## tetragonal HgMg2SeTe2 in I-4m2, no. 119
GGA-PBEsol results
remark: without LO-TO splitting
highest phonon wavenumber at q = 0 (without LO–TO splitting): 272 1/cm

## CdI2-type PdTe2
GGA-PBEsol results
average volume per atom: 23.9 Å3/atom
lab value: volume = 23.90 Å³/atom (113 K, diffraction)

## monoclinic Ge3O8Si in P2/m, no. 10, (100) plane strained biaxially by +2%, remaining dimensions unchanged
GW (G0W0@PBE) results
theoretical E_g (direct): 3.861 eV

## half-Heusler TiPtGe in F-43m, +2.4% uniaxial strain along [001], other dimensions held
GGA-PBEsol results
strain energy per atom: 5.916 meV/atom
σ_uniaxial (tensile > 0): 5.021 GPa

## CuAu-type GaInP2
revTPSS results
average volume per atom: 23.0 Å3/atom

## cubic GeNiSi in F-43m, no. 216, lattice fixed to that of CoNiSi
PET-OMat-S (machine-learned potential) results
lowest zone-centre optic mode frequency (negative when imaginary): 274.3 1/cm

## orthorhombic HfSnO4 (hafnium tin oxide) in Cmmm, no. 65, -0.75% equibiaxial strain in (001)
GGA-PBEsol results
longest O–X distance (X = first-shell neighbor): 2.079 Å
lattice strain perpendicular to the (001) planes: 0.509 %

## tetragonal Cd2ZnS3 (cadmium zinc sulfide) in I-4m2, no. 119, uniaxial strain ∥ [100]: +3%
HSE06@PBE results
theoretical E_g (direct): 2.197 eV